Benchmark for A15 V3Pd

Band gap. Calculations give 0.00 eV with LAK, 0.00 eV with rev-vdW-DF2, 0.00 eV with GAM, 0.00 eV with r2SCAN, 0.00 eV with HSE06, 0.00 eV with PBEsol, 0.00 eV with HSE12, 0.00 eV with revTPSS, 0.00 eV with HSEsol, 0.00 eV with AM05, 0.00 eV with LDA, 0.00 eV with PBE, 0.00 eV with optB88-vdW and 0.00 eV with optPBE-vdW. In the lab it is 0 eV (A15, a metal, no gap).

Lattice constant a. Calculations give 4.786 Å with r2SCAN, 4.709 Å with LDA and 4.75 Å with PBEsol. Experiment gives 4.828 Å (diffraction) and 4.816 Å (Cr3Si type).

Volume. Calculations give 13.37 Å³/atom with PET-OMAD-S (machine-learned potential), 13.36 Å³/atom with SCAN+rVV10, 13.43 Å³/atom with SCAN, 14.32 Å³/atom with MEAM (force field), 13.05 Å³/atom with LDA, 13.43 Å³/atom with HSE12, 13.4 Å³/atom with PBEsol, 13.86 Å³/atom with PET-OMat-S (machine-learned potential), 13.49 Å³/atom with OFR2, 13.92 Å³/atom with PBE, 13.6 Å³/atom with r2SCAN+rVV10, 13.71 Å³/atom with r2SCAN, 13.46 Å³/atom with vdW-DF-C09 and 13.47 Å³/atom with HSE06. Measurements give 13.96 Å³/atom (diffraction) and 14.07 Å³/atom (diffraction).